Computed values

Na2LiMnBr6 in No. 1 was studied in r2SCAN+U+rVV10, where its volume per atom equals 26.2 Å^3/atom.
Within r2SCAN+rVV10, C12H18ClIrO in P-1 is found to have a volume per atom of 9.4 Å^3/atom.
K3Na2TlF6 in No. 12 was studied in r²SCAN, where its volume per atom equals 17.1 Å^3/atom.
Experiment gives C6H8N2O2 (P-1) a volume of 8.79 Å³/atom (150 K, diffraction). Within r2SCAN+rVV10, C6H8N2O2 in No. 2 is found to have a volume per atom of 8.3 Å^3/atom.
C11H11NO4 in P21 was studied in r2SCAN+rVV10, where its volume per atom equals 9.1 Å^3/atom.
Within r2SCAN+rVV10, LiPuI4 in No. 10 is found to have a volume per atom of 38.0 Å^3/atom.
C13H17N3O4 in P-1 was studied in r2SCAN+rVV10, where its volume per atom equals 8.5 Å^3/atom.
Within r2SCAN+rVV10, Rb2PdHBr6 in No. 12 is found to have a volume per atom of 28.1 Å^3/atom.